{"compound": "Ni3Co3FeMn", "space_group": "#166", "method": "MEAM (force field)", "bulk modulus [GPa]": 203}
{"compound": "Sn2Ni2CuAg3", "space_group": "#6", "method": "PET-OMat-S (machine-learned potential)", "bulk modulus [GPa]": 101}
{"compound": "MoW2NbS8", "space_group": "#25", "method": "PBE+D3(BJ)", "bulk modulus [GPa]": 63}
{"compound": "AlGaInP3", "space_group": "#44", "method": "PBEsol", "bulk modulus [GPa]": 79}
{"compound": "AlGaNSb", "space_group": "#25", "method": "PBE", "bulk modulus [GPa]": 62}
{"compound": "bcc caesium", "method": "r²SCAN", "bulk modulus [GPa]": 2, "experimental value": "bulk modulus = 2.03 GPa (bcc)"}
{"compound": "Fe3Au", "space_group": "Pm-3m", "method": "PBEsol", "bulk modulus [GPa]": 186}
{"compound": "Ga6Mn6Hf", "space_group": "#191", "method": "PET-OMat-S (machine-learned potential)", "bulk modulus [GPa]": 109}
{"compound": "AlSc2N3", "space_group": "#12", "method": "PET-OMAD-S (machine-learned potential)", "bulk modulus [GPa]": 215}
{"compound": "NbSi4C5", "space_group": "#156", "method": "PET-OMat-S (machine-learned potential)", "bulk modulus [GPa]": 198}
{"compound": "Zn2Sc2S5", "space_group": "P-3m1", "method": "vdW-DF-C09", "bulk modulus [GPa]": 61}
{"compound": "MnFeCoNi5", "space_group": "Pmmm", "method": "SevenNet-0 (machine-learned potential)", "bulk modulus [GPa]": 153}
{"compound": "Hf3N4", "space_group": "Fd-3m", "method": "PBEsol", "bulk modulus [GPa]": 234, "experimental value": "Hf3N4 (cubic (c-Hf3N4), I-43d): bulk modulus = 227 GPa"}
{"compound": "MnCoSb", "space_group": "#119", "method": "PET-OMat-S (machine-learned potential)", "remark": "not the ground state", "bulk modulus [GPa]": 121}
{"compound": "Sr2WReO6", "space_group": "Fm-3m", "method": "MACE-MPA-0 (machine-learned potential)", "bulk modulus [GPa]": 150}
{"compound": "ordered NiGe0.25Si0.75", "space_group": "#146", "method": "SevenNet-0 (machine-learned potential)", "bulk modulus [GPa]": 173}
{"compound": "half-Heusler PtHfGe", "method": "PET-MAD-S 1.6 (machine-learned potential)", "bulk modulus [GPa]": 155}
{"compound": "MgPbAl4O8", "space_group": "F-43m", "system": "on the lattice of MgCdAl4O8", "method": "PBEsol", "bulk modulus [GPa]": 220}
{"compound": "Al5GaN6", "space_group": "#38", "method": "PET-MAD-S 1.6 (machine-learned potential)", "bulk modulus [GPa]": 205}
{"compound": "AlSb (aluminium antimonide)", "method": "PET-OMat-S+D3(BJ) (machine-learned potential)", "bulk modulus [GPa]": 54, "experimental value": "bulk modulus = 58 GPa (zincblende)"}
{"compound": "ordered MgS0.8Te0.2", "space_group": "#87", "method": "SevenNet-l3i5 (machine-learned potential)", "bulk modulus [GPa]": 66}
{"compound": "SnAgKF6", "space_group": "#216", "method": "PBE", "bulk modulus [GPa]": 35}
{"compound": "TaLaBa2S6", "space_group": "#225", "system": "under 4 GPa pressure", "method": "PBEsol", "bulk modulus [GPa]": 85}
{"compound": "WZ indium monophosphide", "method": "BLYP", "bulk modulus [GPa]": 48, "experimental value": "InP (F-43m): bulk modulus = 71 GPa (from measured elastic constants)"}
{"compound": "ordered Mg0.5Zn0.5O", "space_group": "#31", "method": "rigid-ion Morse (force field)", "bulk modulus [GPa]": 134}
{"compound": "LiInS2 (lithium indium disulfide)", "space_group": "#160", "method": "PET-OMat-S (machine-learned potential)", "bulk modulus [GPa]": 32}
{"compound": "Mg2PCl", "space_group": "#187", "method": "PET-OMat-S (machine-learned potential)", "bulk modulus [GPa]": 50}
{"compound": "Zr2Ti3N5", "space_group": "Immm", "method": "PET-OMat-S (machine-learned potential)", "bulk modulus [GPa]": 254}
{"compound": "Mg3NH3", "space_group": "#221", "method": "PET-OMat-S (machine-learned potential)", "bulk modulus [GPa]": 80}
{"compound": "V3HfO8", "space_group": "#10", "method": "PET-OMat-S (machine-learned potential)", "bulk modulus [GPa]": 217}
{"compound": "GaP (gallium monophosphide)", "space_group": "#166", "method": "GFN1-xTB (tight binding)", "bulk modulus [GPa]": 59, "experimental value": "GaP (F-43m): bulk modulus = 88.2 GPa (300 K, from measured elastic constants)"}
{"compound": "CaMgBiF", "space_group": "P4/nmm", "method": "PET-MAD-S 1.6 (machine-learned potential)", "bulk modulus [GPa]": 47}